Simulation summary

When ordered Ga0.75Al0.25N (Cm, monoclinic) is calculated with DFT-PBEsol, the unit-cell parameter a is 11.66 Å, the cell length b is 3.166 Å, the unit-cell parameter c is 5.480 Å, the volumetric mass density is 5.435 g cm⁻³, the mean distance to the closest neighbouring atom is 1.920 Å and the cell angle beta (conventional cell) is 118.0 deg.

When Li7TaO6 (R3, rhombohedral) (+0.75% uniaxial strain along [1-100]) is calculated with DFT-PBEsol, the unit-cell parameter a is 5.560 Å, the unit-cell parameter c is 14.53 Å, the volumetric mass density is 4.190 g cm⁻³, the mean distance to the closest neighbouring atom is 1.923 Å, the shortest Ta–neighbor distance in the first coordination shell is 1.986 Å and the distance from tantalum to the furthest atom in its first coordination sphere is 2.032 Å.

In experiments on unstrained AlN (zincblende, F-43m), the band gap is 5.34 eV. We ran GW (G₀W₀@PBE) on AlN (F-43m, cubic) (+1% uniaxial strain along [001]) and found that its calculated band-gap energy is 4.57 eV.

We ran DFT-r2SCAN on Hg4SSeTe2 (P3m1) (remark: doubtful) and found that its E_f is -0.17 eV atom⁻¹.

We ran PBE+U on Na14Ni2O9 (P-3, trigonal) and found that its largest on-site spin moment is 1.780 Bohr magnetons.

When a 2D sheet of PbO (+0.5% biaxial strain in its plane) is calculated with MACE-MPA-0 (machine-learned potential) (remark: without LO-TO splitting), the highest optical phonon frequency at Γ is 408 cm^-1.

In the lab, unstrained SiC (3C, F-43m) shows a smallest direct gap of 6.0 eV (298 K). When 51R-SiC (R3m, rhombohedral) (+1.5% uniaxial strain along [0001], other dimensions held) is calculated with DFT-PBEsol, the calculated lowest direct band-gap energy E_dir is 2.977 eV.

We ran SevenNet-l3i5 (machine-learned potential) on Ga2AlP3 (I-4m2, tetragonal) and found that its V/N is 20.8 Å³ per atom.

We ran PET-MAD-S 1.6 (machine-learned potential) on Na2TiCl6 (Fm-3m) (remark: without LO-TO splitting) and found that its highest optical phonon frequency at Γ is 344 cm^-1.

In the lab, CaF2 (fluorite, Fm-3m) shows a formation enthalpy of -1219.6 kJ/mol (298 K). We ran DFT-PBEsol on CaF2 (P4/mmm) and found that its E_f is -3.72 eV atom⁻¹.

We ran SevenNet-0 (machine-learned potential) on TiSiO4 (C2, monoclinic) and found that its E_f is -2.96 eV atom⁻¹.

In the lab, unstrained Zn2NBr (Pna21) shows a band gap of 3.28 eV. When Zn2NBr (Pnma, orthorhombic) (+1.2% biaxial strain in the (100) plane) is calculated with DFT-PBE, the calculated band-gap energy is 1.85 eV.

We ran DFT-r2SCAN on ScTlSe2 (R-3m, rhombohedral) and found that its V/N is 26.2 Å³ per atom.

When Li2RhAl (F-43m) (+3.6% uniaxial strain along [110], other dimensions held) is calculated with SCAN, the electronic density of states near the Fermi level (within about 0.2 eV) is 0.322 states/eV per atom and the average Fermi velocity is 7.908 10⁵ m/s.

When Nd2Mn2In (P4/mbm, tetragonal) is calculated with DFT-PBE, the E_f is 0.01 eV atom⁻¹.

We ran SCAN on Ba2AlTaO6 (P4/mmm, tetragonal) (remark: doubtful: it includes the strain energy of another functional's geometry) and found that its E_f is -3.31 eV atom⁻¹.